PbRe2O8 (P31m): theory against experiment

Volume: expt.: 15.33 Å³/atom (diffraction) | calculated: DFT (r2SCAN) 15.75 Å³/atom